DFT results

| compound | space group | case | theory | remark | result | lab value |
|---|---|---|---|---|---|---|
| orthorhombic AlTlSrTeSe3 | Aem2 | - | DFT (PBEsol) | - | lowest optical phonon at the zone centre (negative if imaginary) 34.19 cm⁻¹ | - |
| monoclinic Ti2LuYN2O4 | C2 | - | DFT (PBEsol) | - | hole mass (harmonic mean over directions) 0.915 m_e; highest zone-centre vibration of the computed cell 868.9 cm⁻¹ | - |
| rhombohedral silver cyanide (AgCN) | R3m | - | rVV10 | - | computed band gap 2.94 eV | - |
| trigonal Zn3CdS3Te | P3m1 | +0.75% uniaxial strain along [1-100] | Stillinger-Weber (force field) | - | volume 23.4 Å³ per atom | - |
| tetragonal CuTiHf | P4/mmm | - | r2SCAN meta-GGA | doubtful: the average over energy may be far from the value at the Fermi level itself, and can even change the other way | density of states within about 0.2 eV of the Fermi level 0.503 states/eV per atom | - |
| zinc-blende BeS | F-43m | +1.5% biaxial strain in the (001) plane | PET-OMat-S (machine-learned potential) | without LO-TO splitting | top optical phonon 544 cm⁻¹ | - |
| monoclinic AgRb5C2O6F2 | Pm | - | r2SCAN meta-GGA | - | lowest optical phonon at the zone centre (negative if imaginary) -80.84 cm⁻¹; mean electronic relative permittivity 2.427; long-wavelength refractive index (mean over directions) 1.558 | - |
| rhombohedral InY2S | R-3m | on the lattice of Sc2InS | r²SCAN+rVV10 | - | density of states within about 0.2 eV of the Fermi level 0.428 states/eV per atom | - |
| CdSe | Fm-3m | +2.4% biaxial strain in the (110) plane | HSE06 hybrid DFT | - | volume 23.7 Å³ per atom | unstrained CdSe (P63mc): volume 28.05 Å³/atom (diffraction) |
| orthorhombic CuNiRuNb | Pmmm | - | HSEsol | - | density of states within about 0.2 eV of the Fermi level 0.164 states/eV per atom; mean Fermi velocity 5.139 10⁵ m/s | - |
| tetragonal CdMgSeS | I41md | - | PET-OMAD-S (machine-learned potential) | - | energy of formation -0.92 eV per atom | - |
| tetragonal GaCo2Y3 | P4/mmm | - | DFT (PBEsol) | - | lowest optical phonon at the zone centre (negative if imaginary) 65.84 cm⁻¹ | - |